Calculated properties

With PET-MAD-S 1.6 (machine-learned potential), we obtain for ordered Si2.5Ge0.5N4 (Cc) (-2.4% uniaxial strain parallel to [100]) a V/N of 11 A^3/atom.
With MACE-MPA-0 (machine-learned potential), we obtain for NaCl-type yttrium monoselenide (biaxially strained by -1% in the (001) plane) a min. optical phonon freq. at Γ (imag. as negative) of 167.0 cm-1.
With r²SCAN, we obtain for Cs2KCo3F9 (P63/mmc) a largest single-site spin moment (m_max) of 2.800 μB.
With PBE+U, we obtain for Gd2NBr3 (P-1) an a-axis length of 8.302 Å, a lattice parameter b of 8.685 Å and a lattice constant c of 10.90 Å. Experiment gives it a = 8.266, b = 8.288, c = 10.255 Å (crystal structure determination, on the paper's own axes).
Calculations on tetragonal barium metatitanate (biaxially strained by +2% in the (110) plane) with GW (G0W0@PBE) yield a calculated smallest valence-to-conduction band gap at the same k-point of 3.770 eV. Experimentally, unstrained BaTiO3 (tetragonal, P4mm) has a smallest direct gap of 3.05 eV (single crystal, 298 K, from k^2 extrapolation, optical absorption edge).
Calculations on ZnSiN2 (P21/c) with PET-MAD-S 1.6 (machine-learned potential) yield a ΘD (elastic) of 667.6 K.
Calculations on ordered Sn0.5Ge0.5Te (P4/mmm) (biaxially strained by +2% in the (001) plane) with vdW-DF2 yield an energy relative to the unstrained structure of 7.949 meV/atom and an average in-plane stress (tensile positive) of 1.640 GPa.
With LDA, we obtain for an isolated sheet of tantalum(IV) selenide an electronic density of states near the Fermi level (within about 0.2 eV) of 0.798 states/eV per atom.
With PET-MAD-S 1.6+D3(BJ) (machine-learned potential), we obtain for rock-salt silver monobromide (remark: without LO-TO splitting) a top zone-centre optical mode of 86 cm-1. Experimentally, it has a highest zone-centre phonon of 85 cm⁻¹ (25 K, far-infrared reflection).
With GGA-PBEsol, we obtain for an isolated sheet of FeCoO4 (biaxial in-plane strain ε = +3%) an electronic density of states near the Fermi level (within about 0.2 eV) of 0.623 states/eV per atom, a DOS spin polarization near EF of -78.73 %, a largest single-site spin moment (m_max) of 1.920 μB, an energy relative to the unstrained structure of 18.26 meV/atom and an average in-plane stress σ2D (+ tensile, − compressive) of 4.221 N/m.
With optB86b-vdW, we obtain for LaIr3Pb2 (P6/mmm) a formation enthalpy of 0.0 eV/atom.
With GGA-PBE, we obtain for In2GaSb3 (Pm) (-3% uniaxial strain parallel to [001]) a V/N of 34 A^3/atom.
With GGA-PBEsol, we obtain for ordered Cd0.5Zn0.5S (P-4m2) (biaxially strained by +2.25% in the (001) plane) a min. optical phonon freq. at Γ (imag. as negative) of 70.05 cm-1, a relative permittivity εr (electronic contribution, averaged over directions) of 6.286 and a polarization-averaged long-wavelength refractive index of 2.507.
With HSE06@PBE, we obtain for ordered Cd0.5Zn0.5Te (P3m1) a calculated energy band gap of 1.6 eV.
Calculations on Sr2TiZrO6 (P4/mmm) with GGA-PBEsol yield a formation enthalpy of -3.3 eV/atom.
Calculations on ordered In0.25Ga0.75Se0.5S0.5 (P3m1) with HSE06@PBE yield a calculated smallest valence-to-conduction band gap at the same k-point of 1.703 eV.
With GGA-PBE, we obtain for MgZn2O3 (P3m1) (+1.5% biaxial strain in (0001), no Poisson relaxation) a mean distance to the closest neighbouring atom of 2.013 Å, a minimum first-shell distance around O of 2.008 Å and a longest O bond length in the first coordination shell of 2.031 Å.
With PBE+D3(BJ), we obtain for ordered GaTe0.25Se0.25S0.5 (P3m1) a formation enthalpy of -0.5 eV/atom.
Calculations on α-quartz silicon(IV) oxide with PBE0@PBE yield a calculated smallest valence-to-conduction band gap at the same k-point of 8.763 eV. When SiO2 (P42/mnm) is measured, the optical gap is 8.75 eV (single crystal, 290 K, optical absorption threshold).
With PET-MAD-S 1.6 (machine-learned potential), we obtain for ordered Ga0.75Al0.25As0.75Sb0.25 (Pmm2) an arithmetic mean of the Voigt and Reuss shear moduli of 38.16 GPa, a modulus of elasticity (Hill average) of 94.98 GPa, a Poisson's ratio (Hill) of 0.245, a Vickers hardness (empirical model) of 5.762 GPa, a vL (polycrystal) of 4.760 km/s and a transverse wave speed cT in a polycrystalline solid of 2.768 km/s.
Calculations on C40 vanadium disilicide (P6222) (biaxially strained by +3% in the (0001) plane) with PET-OMAD-S (machine-learned potential) yield a V/N of 13 A^3/atom. In experiments on unstrained VSi2 (P6422), the volume is 12.82 Å³/atom (diffraction).
Calculations on otavite (cadmium(II) carbonate) with HSE06@PBE yield a calculated energy band gap of 4.4 eV.
Calculations on Pt3SeS5 (P3m1) with rev-vdW-DF2 yield a V/N of 19 A^3/atom.
Calculations on AlB2N3 (P63mc) (biaxially strained by -0.5% in the (0001) plane) with LDA yield a V/N of 7 A^3/atom.